Computed values

With WC, we obtain for the (001) surface of MoAlB MAB phase in Cmcm (10.8 Å film) a workfunction of 4.14 eV. Calculations on the (001) surface of rock-salt RbBr in Fm-3m (17.0 Å film) with LDA (VWN) (remark: doubtful: it includes the strain energy of another functional's geometry) yield a surface energy of 0.15 J/m2. Calculations on Ta5NbC6 in P2/m with optB86b-vdW yield a DOS within ~0.4 eV of E_F of 0.318 states/eV per atom. With TPSS, we obtain for a lead substitutional on tin (Pb_{Sn}) (12-fold site) in Remeika phase Ca3Rh4Sn13 (1 out of 26) (remark: doubtful: it includes the strain energy of another functional's geometry) an energy of substitution of 0.18 eV. With PBEsol, we obtain for Cu4Zn2ZrGeS8 in Amm2 an atomic volume of 18.9 A^3/atom. Calculations on a 2D sheet of AgBiPCl in R3m (3 monolayers) with r2SCAN+D3(BJ) yield a mean nearest-neighbour (NN) spacing of 2.665 Å, a height difference Δz between the highest and lowest atoms of 19.11 Å and an average interlayer spacing of 7.282 Å. Calculations on the (001) face of SnS2 in Fd-3m (5.2 Å thick film) with PBEsol yield a surface energy of 0.38 J/m2. Calculations on the (100) face of ordered Si0.5Ge0.5 in Pmma (H-terminated 4.0 Å slab) with PBE yield a calculated E_g^dir of 2.161 eV. Calculations on Ir4ZnAlB4 in C2/m with PBEsol yield an atomic volume of 11.1 A^3/atom. With PBEsol, we obtain for the (110) face of TiTaGe2Si2 in F222 (4.2 Å thick film) a surface energy of 2.14 J/m2. With PBE, we obtain for a neutral As vacancy in Mo6InAs in Pm-3 (32-atom cell, from the pure elements) an E_form of 2.91 eV. With PBE, we obtain for the (11-20) face of rhombohedral BiAlO3 (5.4 Å thick film) a mean nearest-neighbour (NN) spacing of 1.893 Å, a distance between the top and bottom atomic planes of the slab of 4.463 Å and a shortest nearest-neighbor distance of 1.746 Å. Calculations on ordered Sn0.5Si0.5O2 in C2 with RPBE+D3 (remark: doubtful) yield a hole effective mass (harmonic mean over directions) of 4.934 m_e. Calculations on Sc3Hf3FeTe2 in Amm2 with r2SCAN yield a DOS within ~0.4 eV of E_F of 0.792 states/eV per atom. With r2SCAN, we obtain for the (11-20) face of Y3AlN4 in R-3m (8.3 Å thick film) a surface energy of 2.07 J/m2. Calculations on the (100) face of YNbO4 in P21 (15.3 Å thick film) with PBE yield an electron affinity (EA) of 4.30 eV. With rSCAN, we obtain for the (110) face of chalcopyrite AgGaS2 (4.1 Å thick film) (remark: doubtful: it includes the strain energy of another functional's geometry) a surface energy of 0.39 J/m2. With PW91, we obtain for K4ZnPAs in R3m (remark: doubtful) a hole effective mass (harmonic mean over directions) of 2.277 m_e. Calculations on the (100) face of ordered Sr0.5Ca0.5TiO3 in I-42m (8.1 Å thick film) with PBEsol yield a surface energy of 1.07 J/m2. With PBEsol, we obtain for Ti4Ni4Si3Ge in P-43m a theoretical density of 5.710 g/cm³, a mean nearest-neighbour (NN) spacing of 2.387 Å, a unit-cell edge length a of 5.535 Å, an average distance d_avg from Si to the 4 nearest atoms of 2.387 Å and an average distance d_avg from Ge to the 4 nearest atoms of 2.426 Å. Calculations on the (0001) surface of α-quartz GeO2 in P3121 (7.5 Å film) with PBEsol+D3 yield an E_vac − E_VBM of 8.12 eV. Calculations on the (0001) face of A-type Sc2O3 (11.1 Å thick film) with PBE (remark: doubtful: it includes the strain energy of another functional's geometry) yield a surface energy of 0.36 J/m2. Calculations on a 2D sheet of Sc2Ge2S5 in P-3m1 (1L) with r2SCAN+rVV10 yield a calculated E_g^dir of 1.181 eV. Calculations on Te2TiO6 in P21/c with PBEsol yield a calculated band gap of 2.81 eV. With r2SCAN, we obtain for the (110) surface of L10 CoPt in P4/mmm (3.8 Å film) a DOS within ~0.2 eV of E_F of 0.922 states/eV per atom, a spin polarization around the Fermi energy of -68.18 % and a largest local magnetic moment (spin contribution) of 2.269 Bohr magnetons. Calculations on Sr2CuWO6 in I4/m with SevenNet-0 (machine-learned potential) yield an atomic volume of 13.0 A^3/atom. Measurements on it find a volume of 12.32 Å³/atom (diffraction). Calculations on the (11-20) face of InAlO3 in R3c (7.8 Å thick film) with HSE06 yield a calculated band gap of 3.15 eV. With revPBE, we obtain for a 2D sheet of VSnS3Se in P21/m (2 monolayers) a workfunction of 5.53 eV. With SevenNet-l3i5 (machine-learned potential), we obtain for Al2GaNb3N8 in Pm a ΔE_f of -0.79 eV/atom. Calculations on a phosphorus substitutional on oxygen (P_{O}) (next to 1 Ir and 2 Ti) in TiIrO4 in Pmmm (1 out of 16) with SevenNet-l3i5 (machine-learned potential) yield an energy of substitution of 5.06 eV. Calculations on a (110) slab of TiNiGe2 (slab thickness of about 10 Å, indexed in the ordered cell, Ni atoms nearest the surface replaced with Pt) with PBE yield a workfunction of 4.52 eV. With PW91, we obtain for the (010) face of ordered Hf0.5Zr0.5Si in P21/m (7.6 Å thick film) a DOS within ~0.2 eV of E_F of 0.468 states/eV per atom.